{"compound": "ScRbTe2", "space_group": "R-3m, rhombohedral", "method": "HSE06 hybrid DFT", "calculated band gap [eV]": 1.52}
{"compound": "Y5Si3", "space_group": "I4/mcm, tetragonal", "method": "DFT (PBEsol)", "formation energy [eV/atom]": -0.73}
{"compound": "Na2CsGe3S6", "space_group": "P-1, triclinic", "method": "HSEsol", "calculated least direct gap [eV]": 2.76, "calculated band gap with spin-orbit coupling [eV]": 2.76, "density [g/cm³]": 2.91, "energy above competing phases [meV/atom]": 34}
{"compound": "V2AlO4", "space_group": "P2/m, monoclinic", "method": "r2SCAN meta-GGA", "remark": "the magnetic order is undecided", "net magnetic moment [μB/atom]": 0.00}
{"compound": "MoTa7SnLa7O32", "space_group": "P1, triclinic", "method": "r2SCANh", "net magnetic moment [μB/atom]": 0.00}
{"compound": "ThAl2SrO6", "space_group": "P4/mmm, tetragonal", "system": "(112) face", "method": "r2SCAN meta-GGA", "surface energy [J/m2]": 1.69}
{"compound": "PtPbBi", "space_group": "P-62m", "method": "r2SCAN meta-GGA", "density [g/cm³]": 13.78, "energy above competing phases [meV/atom]": 105, "cohesive energy [eV/atom]": 3.74, "states at Fermi level [per eV per atom]": 0.45}
{"compound": "V2Al4O9", "space_group": "P-3c1, trigonal", "method": "HSE06 hybrid DFT", "calculated least direct gap [eV]": 2.62, "density [g/cm³]": 4.34, "energy above competing phases [meV/atom]": 32}
{"compound": "inverse spinel SnZn2O4", "space_group": "P4_122, tetragonal", "method": "r2SCAN meta-GGA", "electronic permittivity by r2SCAN": 4.09, "measured": "SnZn2O4 (Fd-3m): electronic permittivity 4.06 (film, optical reflectance)"}
{"compound": "AgCuCdGeS4", "space_group": "I-4", "method": "HSE06+D3", "calculated band gap [eV]": 1.94}
{"compound": "MgSrSbI", "space_group": "P3m1, trigonal", "system": "rubidium dopant on a strontium site (Rb_Sr)", "method": "the study of a defect (r2SCAN, against HSE06's band edges, with one trapped carrier's self-interaction removed)", "defect's formation energy in mid-gap, under the growth that favours it [eV]": 0.47}
{"compound": "Th3Ba2Na3F18", "space_group": "Im-3m, cubic", "method": "r2SCAN+rVV10", "volume [Å³/atom]": 14.9}
{"compound": "Pd7AgO12", "space_group": "P2/m, monoclinic", "method": "r2SCAN meta-GGA", "density [g/cm³]": 7.58, "energy above competing phases [meV/atom]": 19, "cohesive energy [eV/atom]": 3.76, "states at Fermi level [per eV per atom]": 0.27}
{"compound": "HfW2O8", "space_group": "C2/m", "method": "r2SCAN meta-GGA", "formation energy [eV/atom]": -2.68}
{"compound": "La3SbTe3", "space_group": "P2_13, cubic", "method": "DFT (PBEsol)", "shear modulus [GPa]": 35, "Young's modulus [GPa]": 87}
{"compound": "NbSrON", "space_group": "P6_3mc, hexagonal", "method": "r2SCAN meta-GGA", "bulk modulus [GPa]": 186}
{"compound": "EuLu6ZrMo12O48", "space_group": "P1", "method": "r2SCAN meta-GGA", "formation energy [eV/atom]": -2.67}
{"compound": "AlTa7", "space_group": "Im-3m, cubic", "method": "DFT (PBEsol)", "volume [Å³/atom]": 17.4}
{"compound": "U18Zr12C29", "space_group": "Pm", "system": "no spin", "method": "r2SCAN meta-GGA", "formation energy [eV/atom]": -0.52}
{"compound": "Nb2ReRuAu2", "space_group": "Pmma", "method": "DFT (PBEsol)", "volume [Å³/atom]": 16.2}
{"compound": "Co2Mn3Si3", "space_group": "P6_3/mcm, hexagonal", "method": "r2SCAN meta-GGA", "formation energy [eV/atom]": -0.38}
{"compound": "Nb4In2N3", "space_group": "P-6m2, hexagonal", "method": "r2SCAN meta-GGA", "bulk modulus [GPa]": 195}
{"compound": "ordered W0.5Mo0.5O3", "space_group": "P1, triclinic", "method": "r2SCAN meta-GGA", "density [g/cm³]": 5.19, "energy above competing phases [meV/atom]": 8, "cohesive energy [eV/atom]": 6.01}
{"compound": "Hf2Al2RbN5", "space_group": "P-3m1, trigonal", "method": "r2SCAN+rVV10", "density [g/cm³]": 7.30, "energy above competing phases [meV/atom]": 106, "cohesive energy [eV/atom]": 6.11}